With WC, we obtain for tetragonal NbAg4 (I4/m, No. 87) ((001)-plane biaxial strain: -3%) a N(E) within ~0.2 eV of EF of 0.820 states/eV per atom.

With GGA-PBEsol, we obtain for rhombohedral CdZn2In2O6 (R3m, No. 160) ((11-20)-plane biaxial strain: +1.5%) (remark: without LO-TO splitting) an ω_max(Γ) of 676 cm⁻¹.

With GGA-PBEsol, we obtain for tetragonal Cd4SbAsCl2 (I-4, No. 82) an electron effective mass m* of 0.07 m_0.

Calculations on pyrophanite (MnTiO3) (R-3) with r²SCAN (remark: without LO-TO splitting) yield an ω_max(Γ) of 668 cm⁻¹. In the lab, it shows a highest zone-centre phonon of 684 cm⁻¹ (ilmenite, ceramic, 300 K, Raman spectroscopy).

Calculations on trigonal ordered Cs1.5Rb0.5NaAs (P3m1, No. 156) (cell parameters taken from Cs3RbNa2P2) with SCAN yield a calculated direct gap Eg,dir of 0.696 eV.

Calculations on monoclinic Hf5Te (C2/m, No. 12) with r2SCAN+D3(BJ)-ATM yield an average volume per atom of 21.9 A^3/atom.

Calculations on CrZnAl2 (I-4m2) with PET-OMat-S (machine-learned potential) yield a Voigt–Reuss–Hill shear modulus of 62.54 GPa, a VRH Young's modulus of 162.5 GPa, an elastic constant C11 of 191.6 GPa, an elastic constant C12 of 171.3 GPa, an elastic constant C13 of 63.21 GPa and an elastic constant C33 of 242.3 GPa.

Calculations on monoclinic Nb6Pt3CuNi2 (C2/m, No. 12) with HSE06 yield an average volume per atom of 15.1 A^3/atom.

Calculations on tetragonal Hf2NbInC (P4/mmm, No. 123) with SG4 yield a lowest optical-branch frequency at the BZ center (negative for an imaginary mode) of 120.5 cm⁻¹.

With r²SCAN, we obtain for trigonal In4Al2PSb5 (P3m1, No. 156) (remark: without LO-TO splitting) an ω_max(Γ) of 336 cm⁻¹.

With PET-MAD-S 1.6+D3(BJ) (machine-learned potential), we obtain for In2GaP2As (I-4m2) (+1.5% biaxial strain in the (001) plane) a total energy per atom referenced to zero strain of 3.106 meV atom⁻¹ and a direction-averaged in-plane stress σip (positive for tension) of 1.345 GPa.

With LDA, we obtain for LiBeP (F-43m) a formation energy per atom of -0.53 eV atom⁻¹.

With r²SCAN, we obtain for WMnMoAl (F-43m) (on the lattice of WMnFeAl) a N(E) within ~0.2 eV of EF of 0.522 states/eV per atom, a mean Fermi speed of 3.741 10⁵ m/s, a spin polarisation in the vicinity of the Fermi level of -74.60 % and a highest spin moment of any atom of 1.756 μ_B.

Calculations on tetragonal AuCuHgSnS4 (I-4, No. 82) with OFR2 yield an average volume per atom of 22.4 A^3/atom.

With MACE-MPA-0 (machine-learned potential), we obtain for B3 MgSe ((111)-plane biaxial strain: +1.2%) a total energy per atom referenced to zero strain of 2.228 meV atom⁻¹ and a direction-averaged in-plane stress σip (positive for tension) of 1.082 GPa.

With GGA-PBEsol, we obtain for AgInTe2 (I-42m) (+1% biaxial strain in the (110) plane, other dimensions held) (remark: doubtful) a one-third of the trace of the high-frequency dielectric tensor of 9.380 and a directionally averaged long-wavelength refractive index of 3.063. When unstrained AgInTe2 (I-42d) is measured, the electronic permittivity is 6.48 (300 K, E perpendicular to [111]). When unstrained AgInTe2 (chalcopyrite, I-42d) is measured, the refractive index is 3.4.

With rVV10, we obtain for triclinic NbTe2Br2 (P-1, No. 2) ((001)-plane biaxial strain: +4.5%) a lowest optical-branch frequency at the BZ center (negative for an imaginary mode) of 47.76 cm⁻¹.

With optB88-vdW, we obtain for tetragonal Mg3BN3 (P4/mmm, No. 123) a lowest optical-branch frequency at the BZ center (negative for an imaginary mode) of 151.8 cm⁻¹.

Calculations on orthorhombic Mo2NiRh (Pmm2, No. 25) (cell parameters taken from Mo2IrRh) with GGA-PBEsol yield an electron-phonon coupling constant λ of 0.438 and a mean free path le of conduction electrons at 300 K of 4.687 nm.

With PET-OMat-S (machine-learned potential), we obtain for tetragonal Co4Ge (I4/m, No. 87) an average volume per atom of 11.2 A^3/atom.

With LDA, we obtain for zinc blende BeO a static dielectric constant of 6.8. Experiment gives BeO (P63mc) a static permittivity of 6.8 (ceramic, at 1 MHz).

With rVV10, we obtain for trigonal ordered In0.5Ga0.5Se0.5Te0.5 (P3m1, No. 156) ((0001)-plane biaxial strain: -1%) an average volume per atom of 30.9 A^3/atom.

With LDA, we obtain for orthorhombic ordered AlAs0.4Sb0.6 (Imm2, No. 44) (remark: doubtful: it includes the strain energy of another functional's geometry) a formation energy per atom of -0.25 eV atom⁻¹.

Calculations on tetragonal ordered Ba0.75Ca0.25Se (P4/mmm, No. 123) (-1.5% [110] uniaxial strain) with GGA-PBEsol yield a total energy per atom referenced to zero strain of 2.297 meV atom⁻¹ and an axial stress under uniaxial loading (tensile positive) of -1.533 GPa.